{"formula": "SiGe5N8", "sg": "Cc, no. 9", "xc": "PET-OMat-S (machine-learned potential)", "cell volume per atom [Å³/atom]": 12.4}
{"formula": "Pb2HfTiO6", "sg": "P4mm, no. 99", "xc": "MACE-MPA-0 (machine-learned potential)", "cell volume per atom [Å³/atom]": 14.0}
{"formula": "Sc2BN3", "sg": "P-3m1", "xc": "SevenNet-l3i5 (machine-learned potential)", "cell volume per atom [Å³/atom]": 9.4}
{"formula": "Al2GaBAs4", "sg": "P-42m, no. 111", "case": "+2.4% biaxial strain in the (001) plane", "xc": "MACE-MPA-0 (machine-learned potential)", "cell volume per atom [Å³/atom]": 21.5}
{"formula": "RuFe3C4", "sg": "R3, no. 146", "case": "-0.75% biaxial strain in the (11-20) plane", "xc": "PET-OMAD-S (machine-learned potential)", "cell volume per atom [Å³/atom]": 8.4}
{"formula": "InGaPSb", "sg": "P3m1, no. 156", "case": "+2% biaxial strain in the (0001) plane", "xc": "PET-MAD-S 1.6 (machine-learned potential)", "cell volume per atom [Å³/atom]": 28.2}
{"formula": "FeB2", "sg": "Pnma, no. 62", "case": "+2% biaxial strain in the (010) plane", "measured": "unstrained FeB2 (P6/mmm): volume 8.12 Å³/atom (diffraction)", "xc": "r²SCAN", "cell volume per atom [Å³/atom]": 7.3}
{"formula": "stannite Cu2MnSnS4", "xc": "MACE-MPA-0 (machine-learned potential)", "cell volume per atom [Å³/atom]": 20.6}